Compound & Space group & System & Functional & Remark & Result & experiment \\
\hline
rhombohedral Pt$_4$ZnGa$_4$Si$_3$ & R3m, no. 160 & - & DFT-r2SCAN & - & density 10.00 g/cm³; energy above competing phases 13 meV/atom; cohesive energy 4.68 eV/atom; states at Fermi level 0.35 per eV per atom & - \\
MgZr4Pt4Au2Pb4Sn & I-4 & (212) surface & r2SCAN+rVV10 & perhaps lowered by a distortion & surface energy 1.52 J/m² & - \\
(116) tetragonal LaPt$_2$Si surface & I4$_1$/amd, no. 141 & - & DFT-r2SCAN & - & work function 3.72 eV & - \\
(041) orthorhombic LiTb$_4$Ni surface & Cmc2$_1$, no. 36 & - & DFT-r2SCAN & - & surface energy 0.93 J/m² & - \\
tetragonal Nb$_2$MoB$_2$ & P4/mbm, no. 127 & - & DFT-r2SCAN & - & density 8.25 g/cm³; energy above competing phases -39 meV/atom; cohesive energy 6.89 eV/atom; states at Fermi level 0.26 per eV per atom & - \\
monoclinic TlCu$_9$MgMnSb$_4$S$_{13}$ & C2, no. 5 & - & DFT-HSE06 & - & energy of formation -0.45 eV per atom & - \\
cubic Sr$_6$SnO$_8$ & Fm$\bar{3}$m, no. 225 & - & DFT-HSE06 & - & calculated least direct gap 4.05 eV & - \\
SnV16S24 & P-1 & - & DFT-r2SCAN & - & volume 18.1 Å³ per atom & - \\
BaLaMg4Cu18 & P-6m2 & compare: mixture & RPBE & - & volume in RPBE 16.09 Å³ per atom; formation energy in RPBE -0.114 eV per atom & - \\
triclinic LiHgAl$_3$Si$_3$O$_{12}$ & P$\bar{1}$, no. 2 & - & DFT-r2SCAN & - & shear modulus 76 GPa; Young's modulus 193 GPa & - \\
CaAlSiBO6 & C2 & (110) surface & DFT-r2SCAN & - & surface energy 1.15 J/m² & - \\
monoclinic GaTe & C2/m, no. 12 & - & DD-r2SCANH with spin-orbit coupling & - & calculated band gap 1.79 eV & band gap 1.66 eV (monoclinic layered, photoluminescence) \\